Simulation summary

Q: What does OFR2 give for Cu3Au-type Pt3Mn (+1% equibiaxial strain in (111))?
A: The mean atomic volume is 14.8 Å3/atom.
Experiment gives unstrained Pt3Mn (Pm-3m) a volume of 14.80 Å³/atom (diffraction).

Task: estimate the r²SCAN result for GaCsTe2 (P-1).
Answer: polycrystalline longitudinal sound velocity 1.923 km s⁻¹, aggregate shear-wave velocity VS 0.938 km s⁻¹ and ΘD (elastic) 89.93 K

Q: What does r²SCAN give for Si4C3Ge (Pmm2) (+1% biaxial strain in the (001) plane) (remark: doubtful: the k-mesh, or the interpolation on it, may be too coarse)?
A: The distance from Ge to its farthest first-shell neighbor is 2.331 Å.

Q: What does GGA-PBEsol give for Al4Co5Ge (P4/mmm)?
A: The magnetic moment is 0.12 Bohr magnetons per atom.

Task: estimate the r2SCAN+D3(BJ) result for TaLu2YO7 (Cmcm) (remark: doubtful: it includes the strain energy of another functional's geometry).
Answer: ΔHf -3.74 eV per atom

Task: estimate the r2SCAN+rVV10 result for Rh3CoO8 (R-3m).
Answer: electronic density of states near the Fermi level (within about 0.4 eV) 0.704 states/eV per atom, spin polarization ratio near the Fermi energy -26.49 % and largest on-site spin moment 0.507 μB

Q: What does r2SCAN+SOC give for Ga4V2Ti (I4/mmm)?
A: The ΔHf is -0.38 eV per atom.

Task: estimate the LDA result for GaIrTiZn (F-43m).
Answer: directionally averaged hole effective mass (harmonic mean) 0.511 m0

Q: What does r2SCAN+D3(BJ)-ATM give for B4 MgSe (+1% equibiaxial strain in (0001))?
A: The mean atomic volume is 26.2 Å3/atom.

Q: What does WC give for MoTiSi4C6 (Pmm2) (remark: doubtful: it includes the strain energy of another functional's geometry)?
A: The ΔHf is -0.03 eV per atom.

Q: What does GGA-PBEsol give for ScAl2N3 (Imm2)?
A: The calculated electronic band gap is 2.49 eV.

Task: estimate the r²SCAN result for AlGa5P4As2 (P3m1) (remark: without LO-TO splitting).
Answer: highest optical phonon frequency at Γ 462 cm^-1

Q: What does N12-SX give for ordered Na0.5Rb0.5Te0.5Se0.5 (P3m1)?
A: The calculated electronic band gap is 0.99 eV.

Task: estimate the WC result for HfMnF6 (R-3).
Answer: largest on-site spin moment 4.458 μB

Q: What does HSE give for BaMn2PbGe (Cmcm) (remark: not the ground state)?
A: The magnetic moment is 1.71 Bohr magnetons per atom.

Task: estimate the GGA-PBEsol result for Sn2ScY (Amm2).
Answer: electronic density of states near the Fermi level (within about 0.2 eV) 0.581 states/eV per atom, ⟨vF⟩ 4.300 10⁵ m/s, VRH shear modulus G 34.28 GPa, Young's modulus E in the Hill approximation 89.05 GPa, polycrystalline Poisson's ratio ν (Hill average) 0.299 and polycrystalline longitudinal sound velocity 4.394 km s⁻¹